ZrVPt4Ga2 [P-6m2, No. 187], m/n superlattice, m = 1, n = 1
functional: mBEEF
remark: doubtful: it includes the strain energy of another functional's geometry
E_f: -0.89 eV atom⁻¹

Sr2LiAgIn4Sn2 [Amm2, No. 38], m/n superlattice, m = 1, n = 1
functional: hybrid DFT (HSE06)
volume: 27.1 Å³/atom

SrMgCu2 [P4/mmm, No. 123]
functional: DFT (r2SCAN)
density: 4.780 g/cc
nearest-neighbor distance averaged over all atoms: 2.746 Å
length of lattice vector a: 3.487 Å
lattice parameter c: 6.830 Å
avg. distance from Sr to its 14 NNs: 3.365 Å

Cd2Mg4S2Te3Se [Cm, No. 8]
functional: DFT-PBEsol
orientationally averaged effective hole mass (harmonic average): 0.318 mₑ

Si2SnGe [P-4m2], 2 + 2 superlattice
functional: MACE-MPA-0 (machine-learned potential)
volume: 24.5 Å³/atom

D0a TaNi3
functional: PET-OMat-S (machine-learned potential)
volume: 12.3 Å³/atom
experimental value: volume 12.34 Å³/atom (diffraction)

Cd2SiGeN4 [I-4], 1 + 1 superlattice
functional: DFT (r2SCAN)
effective mass of electrons: 0.22 mₑ

ordered SnMo0.5W0.5O4 [Imm2, No. 44], m/n superlattice, m = 1, n = 1
functional: DFT (r2SCAN)
density: 7.489 g/cc
nearest-neighbor distance averaged over all atoms: 2.013 Å
length of lattice vector a: 6.629 Å
b: 6.685 Å
lattice parameter c: 6.457 Å
avg. distance from Mo to its 6 NNs: 2.088 Å

L12 FePt3 [Pm-3m, No. 221]
functional: DFT-PBEsol
remark: not the ground state
net magnetic moment μ: 1.07 μB per atom
experimental value: FePt3 (disordered, Fm-3m): saturation moment per atom 1 μB (disordered by plastic deformation, 24.9 at.% Fe)

CaMgSbI, sheet
functional: HSEsol
valence band maximum below the vacuum level: 5.62 eV

Au2In2Sn [P3m1, No. 156]
functional: revTPSS
density of states within about 0.4 eV of the Fermi energy: 0.412 states/eV per atom

LuScMn2Ru2Si2Ge2 [P2, No. 3], m/n superlattice, m = 2, n = 2
functional: DFT-PBEsol
density of states within about 0.4 eV of the Fermi energy: 0.493 states/eV per atom
spin polarization near the Fermi level: -8.92 %
largest atomic spin magnetic moment: 2.587 μ_B